Simulation summary

formula  space group  system  theory  theoretical energy band gap [eV]  experiment
In2AlAs3  No. 20  -  DFT-r2SCAN  0.93  -
Li2SbNbO6  No. 146  -  LAK  3.71  -
GaAlPAs  Pmm2  -  GW (G0W0 from PBE)  1.78  -
La2YLuO6  Pm  -3% uniaxial strain along [001], other dimensions held  DFT-PBE  4.08  -
c-BN  -  under biaxial strain of +3% in the (111) plane  GW (G0W0 from PBE)  5.87  unstrained BN (zincblende, F-43m): band gap 6.4 eV (300 K, indirect)
Al2B2N3Sb  Pmm2  -  DFT (LDA)  0.00  -
wurtzite GaP  P63mc  +1.6% uniaxial strain along [11-20]  GW (G0W0 from LDA)  1.92  GaP (wurtzite, P63mc): band gap 2.13 eV (nanostructure, 4 K)
LaSc5Al2O12  No. 8  -  DFT-r2SCAN  4.37  -
MgMoO4  No. 63  -  r2SCAN0  6.42  MgMoO4 (C2/m): band gap 4.97 eV (single crystal, optical absorption edge)
YAl3O6  No. 146  [0001] axis strained uniaxially by -2.4%  DFT-PBE  5.08  -
K2NiF4  I4/mmm  -  PBE0  7.14  -
PbCl2-type SrF2  -  -  GLLB-SC  12.95  -
In2GaAl3N6  No. 8  under biaxial strain of -3.6% in the (001) plane  PBE0@PBE  3.26  -
EuPb3  No. 123  -  WC  0.00  -
Li2BiNbO6  No. 38  -  r2SCAN0  2.92  -
CsPbF2I  Pmmm  -  HSE06@PBE  3.77  -